DFT results

formula, symmetry, case, method, remark, result, experiment
Ga4Al2PAs5, P1, "neutral As-on-Al antisite (site 1 of 2), 24-atom cell", r²SCAN, -, average nearest-neighbor outward relaxation at the defect site 0.132 Å; maximum atomic displacement in the host lattice 0.194 Å, -
Rb2Po3, Cc, -, sX-LDA, -, calculated largest gap near EF 0.403 eV; calculated occupied-unoccupied gap 0.403 eV, -
Ir3Se2Te4(1 1 0) surface, C2/m, 7.7 Å slab, r²SCAN, -, WF 5.17 eV, -
Y3C, -, "(11-20) thin film, ~7 Å thick, outermost Y replaced by Sc", HISS+SOC, -, density of states within about 0.2 eV of the Fermi energy 0.525 states/eV per atom, -
Y8IrZn2(1 1 0) surface, C2/m, 9.6 Å slab, r²SCAN, -, density of states within about 0.2 eV of the Fermi energy 1.089 states/eV per atom, -
CdZnSeTe, R3m, "P replacing Se, 25% P substitution", r²SCAN, -, lattice parameter a 4.196 Å; lattice parameter c 21.91 Å; average distance from the dopant site to its 4 nearest neighbors 2.370 Å; relative variation of the volume per atom -3.193 %, -
Fe2PtAu(1 1 0) surface, P4/mmm, 5.7 Å slab, SevenNet-l3i5 (machine-learned potential), -, surface energy σ 2.01 J/m^2, -
Ti2Ag3(1 1 0) surface, P4/nmm, 4.7 Å slab, HSE, doubtful: it includes the strain energy of another functional's geometry, surface energy σ 1.18 J/m^2, -
NbMo2Pt4Al4, Cm, "neutral Pt vacancy (next to 2 Al, 2 Mo, 2 Nb and 6 Pt), periodic cell with 33 atoms", r²SCAN, -, average nearest-neighbor outward relaxation at the defect site -0.049 Å; maximum atomic displacement in the host lattice 0.108 Å, -
Y6P5As(0 1 0) surface, C2/m, 17.9 Å slab, HSEsol, doubtful: it includes the strain energy of another functional's geometry, surface energy σ 1.71 J/m^2, -
Pd2BiO4, P-1, "In replacing Bi, site fraction 1/4", HSE, -, density of states within about 0.4 eV of the Fermi energy 0.034 states/eV per atom, -
ZrTiSe3Te, Pm, "neutral Se vacancy (site 3 of 6), relative to the pure elements, supercell of 24 atoms", PET-MAD-S 1.6 (machine-learned potential), doubtful: it includes the strain energy of another functional's geometry, E_form 3.12 eV, -
GaAl3As2Sb2, P-4m2, "Zn substituting for Ga, 1 in 4", HSE, -, substitution energy 0.75 eV, -
CsZnCd3PAs2, Fmmm, -, WC, doubtful: it includes the strain energy of another functional's geometry, excess enthalpy over a mechanical mixture of P4/mmm CsZn4PAs2 and P4/mmm CsCd4PAs2 18.40 meV/atom, -
HfPo(0 0 1) surface, Fm-3m, 11.9 Å slab, GAM, -, surface energy σ -2.28 J/m^2, -
PbCdSn2Te4, C2/m, -, HSE, doubtful: it includes the strain energy of another functional's geometry, enthalpy of formation -0.34 eV per atom, -
AlGa, R-3m, "neutral H interstitial, under -1.5% of biaxial strain in the (0001) plane ({111} on the underlying cubic axes), 32-atom cell, Al-rich", HSE, doubtful: it includes the strain energy of another functional's geometry, E_form 0.93 eV, -
TiCoAs, Pnma, -, HSEsol, -, density of states within about 0.4 eV of the Fermi energy 0.252 states/eV per atom, -
Ir5CoAl4(1 1 0) surface, P4/mmm, 6.3 Å slab, GGA-PBEsol, -, mean nearest-neighbour distance 2.526 Å; slab thickness between the outermost nuclei 4.476 Å; minimum atomic pair distance r_min 2.457 Å, -
TiVSi4(0 0 1) surface, C2/m, 21.2 Å slab, SevenNet-l3i5 (machine-learned potential), -, surface energy σ 1.71 J/m^2, -
CaBi2O4(0 1 0) surface, Fdd2, 8.9 Å slab, BEEF-vdW, -, valence band maximum below the vacuum level 5.14 eV, -
Ca2CdAsBi, Cmc21, "(100) surface, 4.5 Å film", LDA, doubtful: it includes the strain energy of another functional's geometry, surface energy σ 0.74 J/m^2, -
TaSiC2(0 1 0) surface, Cm, 4.9 Å slab, r²SCAN, -, calculated electronic band gap 0.00 eV, -
PdCu5, Cmmm, "Pt replacing Cu (site 1 of 3), site fraction 1/30", GGA-PBEsol, -, density of states within about 0.4 eV of the Fermi energy 0.338 states/eV per atom, -
ScNiNO, Pmmm, "neutral Sc vacancy, 32-atom cell", HISS, "doubtful: the run may have ended in a false, metastable or unconverged electronic or spin state", calculated largest gap near EF 2.493 eV; calculated occupied-unoccupied gap 0.000 eV; total spin magnetic moment of the cell 0.500 Bohr magnetons, -
CaPd6As4, P-6m2, "Zn substituting for As (9-fold site), 1 in 12", r²SCAN+SOC, -, substitution energy -0.69 eV, -
BiIO4, Pca21, "Se replacing O (site 2 of 4), site fraction 1/16", r²SCAN+D3(BJ), -, substitution energy 2.87 eV, -
ScPd14Zn, P4/mmm, "neutral Pd vacancy (site 3 of 5), periodic cell with 32 atoms", r²SCAN, -, density of states within about 0.4 eV of the Fermi energy 1.052 states/eV per atom, -
Ti, Im-3m, -, AM05, -, mean atomic volume 16.5 Å^3/atom, "volume 17.68 Å³/atom (298 K, diffraction)"
W3Mo, P4/mmm, -, optB88-vdW, -, density of states within about 0.4 eV of the Fermi energy 0.538 states/eV per atom, -
Co3Ag2Cu2, I4mm, -, r²SCAN, doubtful: it includes the strain energy of another functional's geometry, enthalpy of formation 0.24 eV per atom, -
Y4BSeS2, Cmmm, -, r²SCAN, -, mean atomic volume 21.6 Å^3/atom, -